First-principles data

Al2CuRh (P4/mmm, No. 123) / LDA / bulk modulus: 176 GPa
cubic potassium bismuthide (Fm-3m, No. 225), pressure: 1.5 GPa / LDA (VWN) (remark: doubtful) / hole mass (harmonic mean over directions): 0.194 m_e
6H-silicon carbide, +3% uniaxial deformation along [0001] / GGA-PBEsol (remark: without LO-TO splitting) / highest zone-center phonon frequency: 889 cm⁻¹ [experiment: unstrained SiC (3C (zinc blende), F-43m): highest zone-centre phonon 797.5 cm⁻¹ (292 K, FTIR reflectance)]
chalcopyrite copper indium diselenide (I-42d, No. 122) / GGA-PBEsol / elastic constant C44: 31.97 GPa / Poisson's ratio (Hill average): 0.340 / longitudinal speed of sound in a polycrystal: 4.008 km/s / transverse speed of sound in a polycrystal: 1.972 km/s / elastic Debye temperature: 228.1 K [experiment: Poisson's ratio 0.35 (polycrystal, 295 K, from pulse-echo speeds of sound), longitudinal speed of sound 3.77 km/s (diamond-like, literature experiment), transverse speed of sound 2.1 km/s (diamond-like, literature experiment), Debye temperature 221.9 K (chalcopyrite)]
Mg2CaSb2 (P-3m1, No. 164), -1.5% biaxial strain in (0001), no Poisson relaxation / PBE0@PBE / theoretical band gap: 2.09 eV
Sn3CuAg (P3m1, No. 156) / GGA-PBEsol / density: 7.881 g/cm³ / mean distance to the nearest neighbour: 2.758 Å / lattice constant a: 4.392 Å / lattice constant c: 6.654 Å / mean distance from the Sn site to its first shell of neighbours: 3.116 Å
GeO2 (germanium dioxide) (Cc, No. 9) / GGA-PBEsol (remark: without LO-TO splitting) / highest zone-center phonon frequency: 964 cm⁻¹ [experiment: GeO2 (rutile, P42/mnm): highest zone-centre phonon 870 cm⁻¹ (single crystal, B2g, Raman)]
rocksalt potassium bromide (Fm-3m, No. 225) / GGA-PBE / volume: 37.8 Å³ per atom [experiment: volume 35.94 Å³/atom (diffraction)]